| compound | space group | case | method | remark | result | experiment |
|---|---|---|---|---|---|---|
| In2Ga2S3Se | #156 | neutral selenium antisite on the gallium site (Se_Ga) (site 2 of 2), 32-atom supercell | vdW-DF-cx | doubtful | cell spin magnetic moment 0.980 Bohr magnetons; maximum site-projected spin moment 0.398 Bohr magnetons | - |
| 1T-tin diselenide | - | two-dimensional crystal, number of layers: 1 | HSE03 | - | theoretical smallest valence-to-conduction band gap at the same k-point 1.597 eV | bulk SnSe2 (CdI2 type, P-3m1): smallest direct gap 1.62 eV (single crystal, 300 K, forbidden direct transitions, optical absorption edge) |
| Na2CoRuO4 | C2/m | - | DFT-PBE | - | V/N 11 Å³/atom | - |
| GeSi3 | Fmm2 | (100) surface, 9.7 Å film, hydrogen-capped | DFT-PBE | - | ionization energy 4.7 eV | - |
| BiSb3Se2Te4 | #6 | two-dimensional crystal, number of layers: 1 | PBE+D3 | doubtful | ionization energy 5.0 eV | - |
| IrRhAl2 | P4/mmm | - | PET-MAD-S 1.6 (machine-learned potential) | - | heat of formation -1.1 eV atom⁻¹ | - |
| wurtzite gallium phosphide | #186 | - | PBE+D3(BJ) | - | theoretical E_g 1.4 eV | GaP (wurtzite, P63mc): band gap 2.13 eV (nanostructure, 4 K) |
| Li2Si(11-20) | #166 | 4.3 Å thick film | DFT (LDA) | - | electron work function 3.2 eV | - |
| CsTaTe3(10-10) | #194 | 6.9 Å thick film | WC | - | density of states within about 0.2 eV of the Fermi energy 0.393 states/eV per atom | - |
| CdZn5S5Se | P3m1 | neutral S vacancy (site 5 of 5), 36-atom cell | HSE06@PBE | - | theoretical width of the largest electronic gap close to E_F 2.532 eV; theoretical ε(lowest unoccupied) − ε(highest occupied) 2.532 eV | - |
| Rb5H4Cl(001) | #139 | 12.4 Å thick film | DFT-PBE | - | ionization energy 3.6 eV | - |
| Ba2Bi2O2Se3 | C2/m | P substituting for Se (6-fold site), 1 in 9 | DFT-PBEsol | doubtful | cell spin magnetic moment 0.355 Bohr magnetons; maximum site-projected spin moment 0.070 Bohr magnetons | - |
| InAlO3 | #161 | - | DFT-PBEsol | - | ρ_calc 6.171 g/cm^3; mean NN distance 1.935 Å; cell parameter a 5.151 Å; c-axis lattice parameter 13.34 Å; average distance between In and its 6 nearest neighbours 2.195 Å | - |
| vanadium disulfide (VS2) | #164 | two-dimensional crystal, number of layers: 1 | PBE+D3(BJ) | - | energy of cleavage 0.6 J m-2 | - |
| T′-lanthanum cuprate(100) | #139 | 10.0 Å thick film | DFT-PBE | - | density of states within about 0.2 eV of the Fermi energy 0.195 states/eV per atom | - |
| zinc-blende GaAs | F-43m | (110) surface, 6.1 Å film | DFT-PBEsol | doubtful: it includes the strain energy of another functional's geometry | surface energy γ 0.8 J m-2 | surface energy 0.76 J/m² (single crystal, (110) face, double cantilever beam) |